| compound | symmetry | functional | mean atomic volume [Å³ per atom] | experiment |
|---|---|---|---|---|
| BiAu₃Sr₂ | P2₁/m | GGA-PBEsol | 25.5 | - |
| La2MgNiO6 | R-3 | r²SCAN+U+rVV10 | 11.3 | - |
| Ni₂Nb₃Si | Fd-3m | GGA-PBEsol | 14.2 | - |
| boron | Pnnm | r²SCAN | 7.0 | B (R-3m): volume = 7.84 Å³/atom (297 K, diffraction) |
| AlGaCu₂Te₄ | I-4 | HSE | 27.7 | - |
| Mg(IO₃)₂·H₂O | P2₁/c | r²SCAN0 | 13.6 | - |
| Nb₄Ta₄Ti | I4/mmm | r²SCAN | 17.9 | - |
| Ni₃Co₃Mn₄Si₂ | P-6m2 | r²SCAN | 12.1 | - |
| Au₃PdHf₂ | P4mm | r²SCAN | 17.9 | - |
| W₇V | R-3m | r²SCAN | 15.6 | - |
| SnPd₂BaAs | I4/mmm | r²SCAN | 22.6 | - |
| ZrSc₄O | C2/c | r²SCAN | 19.9 | - |
| GaNi₂ | P6₃/mmc | r²SCAN | 11.4 | - |
| WTiO₄ | I4₁/amd | r²SCAN+U | 9.7 | - |
| N₂S₃O | P2₁2₁2₁ | r²SCAN+rVV10 | 18.8 | - |
| NaCaAsO4 | Pnma | r²SCAN | 14.2 | volume = 14.32 Å³/atom (173 K, diffraction) |
| RuMo₂V₃ | Cmmm | r²SCAN | 14.0 | - |
| Ni2VAl | Fm-3m | r²SCAN | 11.8 | - |
| HoScO3 | Pnma | HSE | 12.1 | volume = 12.26 Å³/atom (diffraction) |
| GaMnNi₂ | I4/mmm | r²SCAN+rVV10 | 11.8 | - |
| BeHg₃S₄ | I-42m | r²SCAN | 22.4 | - |
| Ni₂ZrSi₂ | I4/mmm | r²SCAN | 13.6 | volume = 13.61 Å³/atom (diffraction) |
| Mg2ZnO3 | P-3m1 | vdW-DF3-opt2 | 9.6 | - |
| InScS₃ | Cmc2₁ | HSE | 25.2 | - |
| CaYO₄B | Pnma | r²SCAN | 12.8 | - |
| CsSb₂F₇ | C2/c | r²SCAN | 18.3 | volume = 18.57 Å³/atom (diffraction) |
| Cr2SiO5 | I41/amd | r²SCAN | 10.8 | - |
| BGGS | P1 | r²SCAN+rVV10 | 23.1 | - |
| diindium pentatelluride | C2/m | r²SCAN+rVV10 | 34.7 | In2Te5 (C2/c): volume = 35.19 Å³/atom (diffraction) |
| AlZnPS | Pmm2 | r²SCAN | 20.0 | - |
| Ag₃TeSe₄ | Cmmm | r²SCAN+rVV10 | 21.8 | - |
| CrLi₄Cl₆F | R3m | r²SCAN+U | 20.4 | - |